With vdW-DF2, we obtain for EuGa2Se4 [Fddd] a m<sub>spin</sub>(Eu) of 6.85 μ_B.
Calculations on YCrO4 [I41/amd] with BEEF-vdW yield a computed VBM–CBM gap of 0.0 eV.
When Rb(H2SeO3)(HSeO3) (P212121) is measured, the volume is 13.84 Å³/atom (diffraction). With r²SCAN, we obtain for Rb(H<sub>2</sub>SeO<sub>3</sub>)(HSeO<sub>3</sub>) [P2<sub>1</sub>2<sub>1</sub>2<sub>1</sub>, No. 19] a mean atomic volume of 14 A^3/atom.
As measured, LiF (Fm-3m) has a band gap of 14.0 eV (approximate value). With HSEsol, we obtain for rock salt LiF a computed smallest direct gap of 11.71 eV.
As measured, As2O5 (P212121) has a volume of 12.07 Å³/atom (diffraction). With revPBE, we obtain for orthorhombic As<sub>2</sub>O<sub>5</sub> a mean atomic volume of 13 A^3/atom.
Measurements on Ta (Im-3m) find a C44 of 82.5 GPa (single crystal). With BEEF-vdW, we obtain for body-centered cubic Ta an elastic stiffness coefficient c<sub>33</sub> of 259 GPa, an elastic stiffness coefficient c<sub>44</sub> of 80.2 GPa and an elastic stiffness coefficient c<sub>66</sub> of 80.2 GPa.
Experiment gives Bi2Te3 (R-3m) a formation enthalpy of -78.24 kJ/mol (298 K). With BLYP, we obtain for alpha-Bi<sub>2</sub>Te<sub>3</sub> (remark: it relaxed far from the starting structure) a formation energy per atom of -0.2 eV atom⁻¹.
Calculations on beta-Ti<sub>3</sub>Au with BEEF-vdW, with its ensemble's spread yield a formation energy per atom of -0.3 eV atom⁻¹.
Experimentally, AgI (F-43m) has a refractive index of 2.2 (miersite, at 589 nm). Experimentally, AgI (iodyrite, P63mc) has a size of the birefringence of 0.01 (single crystal, at 589 nm). Calculations on zinc blende AgI with B3LYP (remark: of the electrons alone, at long wavelengths) yield a refractive index of 2.04 and a birefringence δ of 0.000.
As measured, La (P63/mmc) has a volume of 37.42 Å³/atom (diffraction). With rVV10, we obtain for dhcp La [P63/mmc] a mean atomic volume of 38 A^3/atom.
In the lab, RuP2 (Pnnm) shows a = 5.117, b = 5.891, c = 2.871 Å (diffraction, on the paper's own axes). With r²SCAN, we obtain for marcasite RuP<sub>2</sub> a lattice constant a of 5.115 angstrom and a unit-cell edge length b of 5.901 angstrom.
In the lab, HgCl2 (Pnma) shows a band gap of 4.4 eV. Calculations on HgCl<sub>2</sub> [Pnma, No. 62] (at the r2SCAN+rVV10 geometry) with PBE0 (remark: it relaxed far from the starting structure) yield a computed smallest direct gap of 4.86 eV.
In the lab, Bi4Si3O12 (I-43d) shows a volume of 14.32 Å³/atom (diffraction). Calculations on Bi<sub>4</sub>Si<sub>3</sub>O<sub>12</sub> [I-43d, No. 220] with rev-vdW-DF2 yield a mean atomic volume of 15 A^3/atom.
In the lab, ZrSiO4 (I41/amd) shows a C33 of 490 GPa (zircon, single crystal, set iii of three), a C44 of 113.5 GPa (zircon, 293 K, resonant ultrasound spectroscopy) and a C66 of 48.5 GPa (zircon). With revPBE, we obtain for ZrSiO4 [I41/amd] an elastic stiffness coefficient c<sub>33</sub> of 426 GPa, an elastic stiffness coefficient c<sub>44</sub> of 96.0 GPa and an elastic stiffness coefficient c<sub>66</sub> of 47.0 GPa.
In the lab, CsCdAuS2 (Cmme) shows a = 6.583, b = 14.055, c = 6.037 Å (diffraction, on the paper's own axes). Calculations on CsCdAuS<sub>2</sub> [Cmme, No. 67] with revPBE+D3 yield a lattice constant a of 6.543 angstrom, a unit-cell edge length b of 14.014 angstrom and a length of lattice vector c of 6.057 angstrom.
With HSE06+D3, we obtain for BaGa<sub>4</sub>Se<sub>7</sub> [Pc, No. 7] a formation energy per atom of -1.0 eV atom⁻¹.
As measured, Li2BeF4 (R-3) has a = 13.29, c = 8.91 Å (Be2SiO4 type, single crystal, hexagonal cell, single-crystal X-ray diffraction). With RPBE, we obtain for Li<sub>2</sub>BeF<sub>4</sub> [R-3, No. 148] a lattice constant a of 13.744 angstrom and a length of lattice vector c of 9.182 angstrom.
Experiment gives CaSi2O5 (C2/c) a volume of 10.00 Å³/atom (diffraction). Calculations on titanite-type CaSi2O5 [C2/c] with LDA yield a mean atomic volume of 10 A^3/atom.
When B4C (R-3m) is measured, the shear modulus is 185 GPa (298 K), the Young's modulus is 457 GPa (polycrystal, 295 K, ultrasonic pulse-echo overlap) and the Poisson's ratio is 0.207 (B4C type). With HSEsol, we obtain for rhombohedral B<sub>4</sub>C a rigidity modulus μ of the isotropic aggregate of 188 GPa, an isotropic Young's modulus of 449 GPa, a Poisson's ratio of a randomly oriented polycrystal of 0.193, an elastic stiffness coefficient c<sub>11</sub> of 535 GPa, an elastic stiffness coefficient c<sub>12</sub> of 126 GPa and an elastic stiffness coefficient c<sub>13</sub> of 79.2 GPa.
Experimentally, LiI (Fm-3m) has an electronic permittivity of 3.8. Calculations on NaCl-type LiI with RPBE yield an optical permittivity ε<sub>opt</sub> of 3.90.
In experiments on GaP (F-43m), the C44 is 70.3 GPa (cubic). Calculations on 3C-GaP with vdW-DF-cx yield an elastic stiffness coefficient c<sub>33</sub> of 131 GPa, an elastic stiffness coefficient c<sub>44</sub> of 65.9 GPa and an elastic stiffness coefficient c<sub>66</sub> of 65.9 GPa.
Measurements on KAg2SbS4 (I-42m) find a volume of 25.01 Å³/atom (diffraction). Calculations on KAg<sub>2</sub>SbS<sub>4</sub> [I-42m, No. 121] with SCAN yield a mean atomic volume of 25 A^3/atom.
In experiments on CuSbS2 (Pnma), the volume is 20.70 Å³/atom (diffraction). With HSE06, we obtain for chalcostibite CuSbS<sub>2</sub> a mean atomic volume of 21 A^3/atom.
Measurements on BaS (Fm-3m) find a volume of 32.58 Å³/atom (diffraction). With PET-OMat (a learned potential that was trained on PBE), at its own relaxed structure and not DFT's, we obtain for rock salt BaS [Fm-3m, No. 225] a mean atomic volume of 34 A^3/atom.
With HSEsol, we obtain for TeCl4 [C2/c] a computed smallest direct gap of 4.07 eV.
Experimentally, Ni3P (I-4) has a volume of 10.98 Å³/atom (diffraction). Calculations on tetragonal Ni<sub>3</sub>P with GGA-PBE yield a mean atomic volume of 11 A^3/atom.
With HSE06, we obtain for Ti<sub>2</sub>InC MAX phase an elastic stiffness coefficient c<sub>33</sub> of 277 GPa, an elastic stiffness coefficient c<sub>44</sub> of 97.9 GPa and an elastic stiffness coefficient c<sub>66</sub> of 126 GPa.
In the lab, YNiSb (F-43m) shows a volume of 20.96 Å³/atom (diffraction). Calculations on half-Heusler YNiSb with revPBE yield a mean atomic volume of 22 A^3/atom.
Calculations on NaInTe<sub>2</sub> [I4/mcm, No. 140] with HSE06 yield a formation energy per atom of -0.7 eV atom⁻¹.
With MS2, we obtain for ilmenite (FeTiO<sub>3</sub>) an elastic stiffness coefficient c<sub>33</sub> of 282 GPa, an elastic stiffness coefficient c<sub>44</sub> of 124 GPa and an elastic stiffness coefficient c<sub>66</sub> of 88.3 GPa.
Calculations on marcasite-type OsSb<sub>2</sub> with vdW-DF3-opt2 yield a computed smallest direct gap of 0.76 eV.
Calculations on CoBr2 [P-3m1] with PBEsol+U (remark: on the crystal relaxed again in that, with a U of 3.32 eV on Co) yield a static dielectric constant ε<sub>0</sub> of 6.